GFN1-xTB (tight binding) gives trigonal WMoS$_2$Se$_2$ (space group P3m1, #156) (under biaxial strain of +3% in the (0001) plane) a volume of 19.1 Å³/atom.
Tersoff (force field) predicts that monoclinic Ge$_5$Si$_3$ (space group Cm, #8) (ε_[100] = +4.5%, uniaxial) has a volume of 22.2 Å³/atom.
SevenNet-l3i5 (machine-learned potential) predicts that hexagonal Hf$_3$Al$_3$C$_5$ (space group P6$_3$/mmc, #194) (under biaxial strain of +1% in the (10$\bar{1}$0) plane) has a volume of 12.2 Å³/atom.
SevenNet-0 (machine-learned potential) gives orthorhombic Al$_2$GaBNSb$_3$ (space group Amm2, #38) a volume of 21.6 Å³/atom.
PET-OMat-S (machine-learned potential) predicts that Na2NiF6 (space group Fm-3m) has a volume of 12.5 Å³/atom.
DFT-LDA gives GeS (space group R3m) a volume of 18.7 Å³/atom. When GeS (Pnma) is measured, the volume is 20.54 Å³/atom (diffraction).
DFT (PBE) gives BaSrMgWO6 (space group F-43m) a volume of 13.3 Å³/atom.
DFT (PBEsol) predicts that yellow-phase CsSnI$_3$ has a volume of 42.8 Å³/atom. Experiment gives it a volume of 43.59 Å³/atom (300 K, diffraction).
DFT (PBE) gives orthorhombic Cd$_3$SeTe$_2$ (space group C222, #21) a volume of 30.0 Å³/atom.
r2SCAN+D3(BJ) predicts that rhombohedral PI$_3$ (space group R$\bar{3}$, #148) (ε_[1$\bar{1}$00] = -1%, uniaxial) has a volume of 39.4 Å³/atom.
PET-MAD-S 1.6 (machine-learned potential) predicts that rhombohedral Ga$_5$P$_3$As$_2$ (space group R3m, #160) (under biaxial strain of -1.5% in the (0001) plane) has a volume of 20.7 Å³/atom.
DFT (PBEsol) predicts that monoclinic PbCd$_5$S$_2$Se$_4$ (space group Cm, #8) (ε_[010] = -1.5%, uniaxial) has a volume of 28.4 Å³/atom.
PET-MAD-S 1.6 (machine-learned potential) predicts that GaP (space group I-4m2) has a volume of 16.5 Å³/atom. Experimentally, GaP (F-43m) has a volume of 20.24 Å³/atom (diffraction).
PET-MAD-S 1.6 (machine-learned potential) gives MnRuP2 (space group P21/m) a volume of 12.2 Å³/atom.
DFT (PBEsol) gives hexagonal K$_6$CSe (space group P$\bar{6}$m2, #187) a volume of 33.9 Å³/atom.
DFT (PBE) predicts that rhombohedral Fe$_6$TeSe$_5$ (space group R3, #146) has a volume of 17.8 Å³/atom.